Simulation summary

Crystal  Space group  lab value  Method  Volume [Å³/atom]
tetragonal Ba2S3  No. 109  -  vdW-DF-cx  28
orthorhombic Ir3B2  No. 43  -  r²SCAN  12
defect chalcopyrite cadmium gallium telluride  -  volume = 31.32 Å³/atom (diffraction)  r²SCANh  33
triclinic La7Ta8VO8N16  No. 1  -  HSE  13
cubic Cu7Au  No. 225  -  r²SCAN+rVV10  12
Ag8Bi7NbF32  I4/mmm  -  r²SCAN0  15
tetragonal Ti4TaN4  No. 87  -  GGA-PBEsol  10
orthorhombic Hf6Zr3N  No. 36  -  r²SCAN+rVV10  21
Sc9In3N2  P-3m1  -  r²SCAN+rVV10  19
cubic Sr16HfGe15O48  No. 225  -  r²SCANh  11
MgRhBi2  P-3m1  -  r²SCAN  24
tetragonal NiAs2O4  No. 135  -  r²SCAN+U  14